We ran PET-OMat-S (machine-learned potential) on a silicon substitutional on bismuth (SiBi) (site 2 of 3) in La2RhBi4 intermetallic (#115) (1 in 16) and found that its substitution energy E_sub is 1.2 eV.

We ran r²SCAN on Pb substituting for Sb in Mg2RhCoSb2 (C2/c) (1 in 8) and found that its lattice constant a is 8.572 Å, its unit cell dimension b is 12.44 Å, its c-axis lattice parameter is 6.023 Å, its average distance from the dopant site to its 10 nearest neighbors is 2.941 Å and its change in cell volume per atom is 0.631 %.

When Cu8In intermetallic (#139) is calculated with r2SCAN+D3(BJ), the formation energy from the elements is 0.0 eV/atom.

When an arsenic substitutional on bismuth (AsBi) in Sc2PBi (#194) (1 in 8) is calculated with r²SCAN, the lattice constant a is 3.927 Å, the c-axis lattice parameter is 13.37 Å, the average distance from the dopant site to its 6 nearest neighbors is 2.829 Å and the change in cell volume per atom is -1.373 %.

We ran PET-OMAD-S (machine-learned potential) on a neutral vacant tin site (VSn) (13-fold site) in Ca2Au3Sn2 intermetallic (#12) (42-atom cell, from the pure elements) and found that its defect formation enthalpy ΔHf is 1.5 eV.

We ran HISS on a (001)-oriented film of Ta4NbC5 (tantalum niobium carbide) (about 9 Å thick, with V for the outermost Ta) and found that its density of states within about 0.2 eV of the Fermi energy is 0.398 states/eV per atom.

We ran HSE06 on the (10-10) surface of CaAgBi intermetallic (#186) (8.3 Å film) and found that its VBM depth below vacuum is 4.3 eV.

We ran r²SCAN on the (10-11) surface of MgAgCl3 (magnesium silver chloride) (#148) (10.7 Å film) and found that its average distance from each atom to its closest neighbor is 2.445 Å, its vertical distance between the film's topmost and bottommost nuclei is 10.60 Å and its shortest interatomic contact is 2.356 Å.

We ran LDA on the neutral carbon interstitial (C_{i}) in Ca2Ni4ZnP3 (calcium nickel zinc phosphide) (#115) (30-atom cell, from the pure elements) (remark: doubtful: it includes the strain energy of another functional's geometry) and found that its defect formation enthalpy ΔHf is 1.9 eV.

When a (100)-oriented film of La2Rh2Bi intermetallic (about 8 Å thick (on the ordered crystal's own axes)) is calculated with PBEsol, the lattice constant a is 3.901 Å, the unit cell dimension b is 7.683 Å and the thickness between the outermost atoms is 6.350 Å.

As measured, undoped HfS3 (P21/m) has a band gap of 1.95 eV. When a silicon substitutional on sulfur (SiS) (site 3 of 3) in hafnium trisulfide (HfS3) (#11) (1 in 24) is calculated with HSE06+D3(BJ), the theoretical maximum gap around the Fermi energy is 0.692 eV, the theoretical energy gap between occupied and unoccupied states is 0.692 eV, the cell spin magnetic moment is 2 Bohr magnetons and the maximum spin magnetic moment on a single atom is 0.613 Bohr magnetons.

We ran HISS on the (100) surface of BaAg2BSe4 (I-42m) (17.0 Å film) and found that its electron work function is 5.7 eV.

When Ta substituting for Mg in MgO2 (Pa-3) (1 in 8) is calculated with PBEsol (remark: doubtful: the cell isn't fully relaxed), the substitution energy E_sub is -0.9 eV.

We ran LDA on a neutral vacant boron site (VB) (next to 4 P) in AlB3P3As (#6) (32-atom cell, from the pure elements) (remark: doubtful: it includes the strain energy of another functional's geometry) and found that its defect formation enthalpy ΔHf is 2.2 eV.

We ran PET-MAD-S 1.6 (machine-learned potential) on W3B2 (tungsten boride) (#127) and found that its elastic stiffness constant C44 is 183.0 GPa, its Hill-averaged Poisson ratio is 0.261, its aggregate compressional wave velocity VP is 5.432 km/s, its vt (polycrystal) is 3.091 km/s and its Debye temperature from elastic wave velocities is 453.5 K.

When the (100) surface of Y3Pd2 (P4/mbm) (11.5 Å film) is calculated with HISS (remark: doubtful: it includes the strain energy of another functional's geometry), the surface energy per unit area is 1.2 J m⁻².

When Ta3NbC2N2 (#156) is calculated with LDA, the density of states within about 0.4 eV of the Fermi energy is 0.588 states/eV per atom.

We ran PBEsol on Ti2MoRu intermetallic (#123) and found that its density of states within about 0.4 eV of the Fermi energy is 0.838 states/eV per atom.

We ran PET-OMat-S (machine-learned potential) on a neutral platinum-on-ruthenium antisite (PtRu) (next to 3 Rh and 9 Ru) in Ru3RhPt2 intermetallic (#156) (54-atom cell, from the pure elements) and found that its defect formation enthalpy ΔHf is 0.2 eV.

When Rb3KC4O4 (#38) is calculated with HSE06, the formation energy from the elements is -0.8 eV/atom.

We ran TM on a tellurium substitutional on lead (TePb) in rock-salt lead selenide (1 in 16) (remark: doubtful: it includes the strain energy of another functional's geometry) and found that its substitution energy E_sub is 2.0 eV.

When V11Mo intermetallic (#71) is calculated with PBEsol, the density of states within about 0.4 eV of the Fermi energy is 1.507 states/eV per atom.

When Ru2Ni3Al5 (Cmmm) is calculated with LDA (VWN), the density of states within about 0.4 eV of the Fermi energy is 0.439 states/eV per atom.

We ran r2SCAN+D3(BJ)-ATM on a neutral vacant bromine site (VBr) in BaCa2Br6 (barium calcium bromide) (#162) (27-atom cell) and found that its theoretical maximum gap around the Fermi energy is 3.415 eV and its theoretical energy gap between occupied and unoccupied states is 0.987 eV.